Simulation summary

1. CaMgHg2Al2 [P-3m1]: SevenNet-0 (machine-learned potential) volume 22.3 Å³/atom
2. ordered Pb2SnSe2.5Te0.5 [P3m1]: DFT-r2SCAN volume 29.7 Å³/atom
3. Ba2PbMoO6 [C2/m]: DFT-r2SCAN volume 16.1 Å³/atom
4. TaOsAgO6 [P312], -2% (0001) biaxial strain: PET-OMat-S (machine-learned potential) volume 13.0 Å³/atom
5. BeHg3S2Se2 [R3m]: DFT-PBEsol volume 24.1 Å³/atom
6. C12H10P2Te2 [P1], under 2 GPa: rVV10 volume 11.8 Å³/atom
7. Pt3Ir2Co5 [P3m1], +2.25% (0001) biaxial strain: PET-OMat-S (machine-learned potential) volume 13.7 Å³/atom
8. GeMoF6 [R-3]: DFT-PBEsol volume 15.9 Å³/atom
9. La2CrRu3P4 [P-4m2]: DFT-PBEsol volume 16.5 Å³/atom
10. Ga2BNAs2 [P3m1]: DFT-PBEsol volume 15.7 Å³/atom
11. AuCuZn2 [Pmmn]: PET-OMat-S (machine-learned potential) volume 14.6 Å³/atom; vs expt.: AuCuZn2 (Fm-3m): volume 14.38 Å³/atom (diffraction)
12. Cs2Li4UO6 [P-3m1]: DFT-PBEsol volume 14.5 Å³/atom